Within r2SCAN0, the Al_{Ga} (q = 0) defect (site 1 of 3) in ordered Ga0.75Al0.25As [P3m1, No. 156] (32-site supercell) is found to have a calculated largest eigenvalue gap in the neighborhood of the Fermi level of 2.477 eV and a calculated occupied-unoccupied gap of 2.477 eV. In experiments on Ga0.75Al0.25As (alloy, F-43m), the band gap is 1.81 eV (film, 300 K, direct, reflectivity).

GeS [R3m] was studied in PBE0@PBE (remark: doubtful: the step to a band edge, which was taken from another method's bands, may not hold here), where its calculated largest eigenvalue gap in the neighborhood of the Fermi level equals 0.447 eV and its calculated occupied-unoccupied gap equals 0.447 eV. In experiments on GeS (B16, Pnma), the band gap is 1.77 eV.

Within r2SCAN+rVV10, the Sb_{Se} defect in YSeH [P-6m2, No. 187] (1 out of 8) is found to have a calculated largest eigenvalue gap in the neighborhood of the Fermi level of 1.910 eV and a calculated occupied-unoccupied gap of 0.000 eV.

Within HSE03, the Sc_{In} (q = 0) defect (site 2 of 2) in ordered Sc0.5In0.5N [P2/m, No. 10] (24-site supercell) is found to have a calculated largest eigenvalue gap in the neighborhood of the Fermi level of 2.204 eV and a calculated occupied-unoccupied gap of 2.204 eV.

Within hybrid DFT (HSE06), the As_{Se} defect (site 3 of 3) in ordered WS0.5Se1.5 [P3m1, No. 156] (doped with 8.33% arsenic) is found to have a calculated largest eigenvalue gap in the neighborhood of the Fermi level of 1.005 eV and a calculated occupied-unoccupied gap of 0.000 eV.

Si substituting for P in K4ZnP2 [R-3m] (1 in 8) was studied in hybrid DFT (HSE06) (remark: doubtful), where its calculated largest eigenvalue gap in the neighborhood of the Fermi level equals 0.769 eV and its M_tot per cell equals 1 μ_B.

Within r2SCAN+rVV10, ordered W0.75Mo0.25S0.5Se1.5 [Pm, No. 6] is found to have a calculated largest eigenvalue gap in the neighborhood of the Fermi level of 0.880 eV and a calculated occupied-unoccupied gap of 0.880 eV.

Within HSE06@PBE, the V_{Se} (q = 0) defect in ordered AlSe0.5S0.5 [P-6m2, No. 187] (32-site supercell) is found to have a calculated largest eigenvalue gap in the neighborhood of the Fermi level of 1.333 eV and a calculated occupied-unoccupied gap of 1.333 eV.

Within DFT (PBE), the F_{O} defect (next to 1 Ge and 2 Hf) in HfGeO4 [Cmmm, No. 65] ((010) biaxial strain ε_∥ = -0.8% (ordered-cell indexing), 12.5% F) is found to have a calculated largest eigenvalue gap in the neighborhood of the Fermi level of 1.777 eV and a calculated occupied-unoccupied gap of 0.000 eV.

Within DFT (r2SCAN), Cs2LiInCl6 [Fm-3m, No. 225] is found to have a calculated largest eigenvalue gap in the neighborhood of the Fermi level of 3.584 eV and a calculated occupied-unoccupied gap of 3.584 eV.

Within hybrid DFT (HSE06), akdalaite (HAl5O8) is found to have a calculated largest eigenvalue gap in the neighborhood of the Fermi level of 6.960 eV and a calculated occupied-unoccupied gap of 6.960 eV.

Within hybrid DFT (HSE06), a neutral O vacancy in Lu2O3 [Ia-3] (40-atom cell) is found to have a calculated largest eigenvalue gap in the neighborhood of the Fermi level of 3.317 eV and a calculated occupied-unoccupied gap of 2.114 eV. Measurements on undoped Lu2O3 (Ia-3) find a band gap of 5.5 eV.

In2GaAlN4 [I-4] was studied in DFT (PBEsol), where its calculated largest eigenvalue gap in the neighborhood of the Fermi level equals 0.827 eV and its calculated occupied-unoccupied gap equals 0.827 eV.

Within PW91, the O_{i} (q = 0) defect in α-quartz GeO2 (27-site supercell) is found to have a calculated largest eigenvalue gap in the neighborhood of the Fermi level of 2.515 eV and a calculated occupied-unoccupied gap of 2.515 eV. In experiments on undoped GeO2 (hexagonal, quartz type, P3121), the band gap is 6.6 eV.

Within PBE0, HfSiC2 [Cm, No. 8] is found to have a calculated largest eigenvalue gap in the neighborhood of the Fermi level of 2.437 eV and a calculated occupied-unoccupied gap of 2.437 eV.

Within HSE06@PBE, SnPtS3Se [P3m1, No. 156] (with -0.8% equibiaxial strain parallel to (0001) in the ordered crystal's frame) is found to have a calculated largest eigenvalue gap in the neighborhood of the Fermi level of 1.257 eV and a calculated occupied-unoccupied gap of 1.257 eV.

Within MS2, the La_{Y} defect in YAlO3 [Imma, No. 74] (1 out of 8) is found to have a calculated largest eigenvalue gap in the neighborhood of the Fermi level of 4.605 eV and a calculated occupied-unoccupied gap of 4.605 eV.

The W_{Mo} (q = 0) defect in ordered W0.5Mo0.5SeTe [P3m1, No. 156] (24-site supercell) was studied in HSEsol, where its calculated largest eigenvalue gap in the neighborhood of the Fermi level equals 0.978 eV and its calculated occupied-unoccupied gap equals 0.978 eV.

CuGaW2O8 [P2, No. 3] was studied in DFT (PBE), where its calculated largest eigenvalue gap in the neighborhood of the Fermi level equals 0.542 eV and its calculated occupied-unoccupied gap equals 0.542 eV.

Within PBE+D3(BJ), ordered GaSe0.5S0.5 [P3m1, No. 156] is found to have a calculated largest eigenvalue gap in the neighborhood of the Fermi level of 1.126 eV and a calculated occupied-unoccupied gap of 1.126 eV.

Within PBE+D3(BJ), the O_{i} (q = 0) defect in SnSSe [P3m1, No. 156] (24-site supercell) is found to have a calculated largest eigenvalue gap in the neighborhood of the Fermi level of 0.404 eV and a calculated occupied-unoccupied gap of 0.404 eV. Experiment gives SnSSe (alloy, P-3m1) a band gap of 1.59 eV (nanostructure, diffuse reflectance).

Within PBE0, Mg2TiSiO6 [R3, No. 146] is found to have a calculated largest eigenvalue gap in the neighborhood of the Fermi level of 5.892 eV and a calculated occupied-unoccupied gap of 5.892 eV.

Within DFT (PBE), AlP [I-4m2, No. 119] (-2% biaxial strain in the (001) plane) is found to have a calculated largest eigenvalue gap in the neighborhood of the Fermi level of 1.407 eV and a calculated occupied-unoccupied gap of 1.407 eV. In experiments on unstrained AlP (F-43m), the band gap is 2.45 eV (300 K).

Within DFT (PBE), a neutral O interstitial in Mg7ZnO8 [C2/m] (32-atom cell) is found to have a calculated largest eigenvalue gap in the neighborhood of the Fermi level of 3.414 eV and a calculated occupied-unoccupied gap of 3.414 eV.

Bi substituting for Te (4-fold site) in CsCaYTe3 [Cmcm] (1 in 18) was studied in hybrid DFT (HSE06), where its calculated largest eigenvalue gap in the neighborhood of the Fermi level equals 1.103 eV, its calculated occupied-unoccupied gap equals 0.872 eV, its M_tot per cell equals 1 μ_B and its highest spin magnetic moment among all atomic sites equals 0.512 μ_B.

The O_{i} (q = 0) defect in ordered LiTa0.5Nb0.5O3 [R3, No. 146] (40-site supercell) was studied in PBE0@PBE, where its calculated largest eigenvalue gap in the neighborhood of the Fermi level equals 5.626 eV and its calculated occupied-unoccupied gap equals 5.626 eV.

Within DFT (PBE), the V_{O} (q = 0) defect (site 1 of 4) in TaAsO5 [Pnma, No. 62] (28-site supercell) is found to have a calculated largest eigenvalue gap in the neighborhood of the Fermi level of 2.165 eV and a calculated occupied-unoccupied gap of 2.165 eV.

The V_{N} (q = 0) defect (next to 3 Si) in ordered Ge0.5Si2.5N4 [I-4, No. 82] (28-site supercell) was studied in DFT (LDA), where its calculated largest eigenvalue gap in the neighborhood of the Fermi level equals 1.394 eV and its calculated occupied-unoccupied gap equals 0.000 eV.

Na2ThF6 [P-62m, No. 189] was studied in DFT (r2SCAN), where its calculated largest eigenvalue gap in the neighborhood of the Fermi level equals 7.321 eV and its calculated occupied-unoccupied gap equals 7.321 eV.

Within HSE06@PBE, the S_{N} defect (site 1 of 2) in Li16Nb2N8O [R-3, No. 148] (1 out of 8) is found to have a calculated largest eigenvalue gap in the neighborhood of the Fermi level of 3.114 eV, a calculated occupied-unoccupied gap of 0.822 eV, a M_tot per cell of 1 μ_B and a highest spin magnetic moment among all atomic sites of 0.261 μ_B.

A neutral Li interstitial in MgZn5O6 [P3m1] (36-atom cell) was studied in DFT (PBE) (remark: doubtful), where its calculated largest eigenvalue gap in the neighborhood of the Fermi level equals 0.730 eV.

The Te_{I} defect in a sheet of ZrPI (doped with 6.25% tellurium) was studied in r2SCAN+rVV10, where its calculated largest eigenvalue gap in the neighborhood of the Fermi level equals 1.791 eV and its calculated occupied-unoccupied gap equals 0.000 eV.